Simulation summary

crystal	space group	case	experimental value	method	remark	result
ordered NiGe₀.₂₅Si₀.₇₅	#146	(0001) biaxial strain, ε = -1.5%	-	PBEsol	doubtful	density of states within about 0.2 eV of the Fermi energy 0.349 states/eV per atom
CoAg	#156	-	-	PBEsol	-	density of states within about 0.2 eV of the Fermi energy 0.556 states/eV per atom; avg. Fermi velocity vF 4.948 10⁵ m/s; spin polarisation of the electronic states near the Fermi level -46.72 %; maximum local spin moment 1.779 μ_B
MnCo₃	#221	-	Co0.75Mn0.25 (alloy, Fm-3m): ordered moment 0.6 μB (for Co, average moment)	PBEsol	-	density of states within about 0.2 eV of the Fermi energy 1.390 states/eV per atom; avg. Fermi velocity vF 2.708 10⁵ m/s; spin polarisation of the electronic states near the Fermi level 32.59 %; maximum local spin moment 2.131 μ_B
ZrIr₂	#227	-	-	r2SCAN	-	density of states within about 0.2 eV of the Fermi energy 0.918 states/eV per atom
CuSnO2	-	sheet	-	r2SCAN+D3(BJ)	-	density of states within about 0.2 eV of the Fermi energy 0.213 states/eV per atom
LiAg₂Al	#225	-	-	PBE	-	density of states within about 0.2 eV of the Fermi energy 0.278 states/eV per atom; avg. Fermi velocity vF 12.03 10⁵ m/s
MoNbCN	#6	lattice fixed to that of TaNbCN	-	LDA	-	density of states within about 0.2 eV of the Fermi energy 0.453 states/eV per atom
RuRhCo₂	#8	(010) biaxial strain, ε = +1%	-	PBE	-	density of states within about 0.2 eV of the Fermi energy 1.321 states/eV per atom; avg. Fermi velocity vF 2.699 10⁵ m/s; spin polarisation of the electronic states near the Fermi level -1.47 %; maximum local spin moment 1.474 μ_B; strain energy 2.959 meV/atom; mean in-plane stress σ∥ (positive = tensile) 4.019 GPa